tetragonal ordered In0.125Al0.875 in #123 by WC => density of states within about 0.2 eV of the Fermi level 0.384 states/eV per atom
rock-salt hafnium mononitride by PBE => density of states within about 0.2 eV of the Fermi level 0.314 states/eV per atom, mean Fermi velocity 10.58 10⁵ m/s, shear modulus (Hill average) 153.1 GPa, Young's modulus (Hill average) 385.7 GPa, elastic constant C12 112.2 GPa, elastic constant C44 114.7 GPa; vs expt.: shear modulus = 202 GPa (cubic), Young's modulus = 498 GPa (rock salt, orientation average from single-crystal elastic constants), C12 = 119 GPa (295 K, neutron scattering), C44 = 150 GPa (295 K, neutron scattering)
trigonal NiPtFe in #156, biaxially strained by -2% in the (0001) plane by r2SCAN => density of states within about 0.2 eV of the Fermi level 0.724 states/eV per atom, mean Fermi velocity 4.641 10⁵ m/s, spin polarisation near the Fermi level -59.41 %, largest spin moment on one atom 3.008 μB
hexagonal Ga2TlLa3In3 in #174 by r2SCAN => density of states within about 0.2 eV of the Fermi level 0.537 states/eV per atom
Ti3NiSi4 in Pm, +2.25% biaxial strain in the (001) plane by r2SCAN => density of states within about 0.2 eV of the Fermi level 0.448 states/eV per atom
cubic AlIrMnTa in #216 by WC (remark: doubtful) => density of states within about 0.2 eV of the Fermi level 0.035 states/eV per atom
tetragonal Ta2Si3C5 in #119, biaxially strained by +0.8% in the (001) plane by PBEsol => density of states within about 0.2 eV of the Fermi level 0.421 states/eV per atom, energy relative to the unstrained cell 1.526 meV/atom, mean in-plane stress, positive in tension 2.442 GPa
WTiO4 in I-4m2, at 10 GPa by PBEsol => density of states within about 0.2 eV of the Fermi level 0.261 states/eV per atom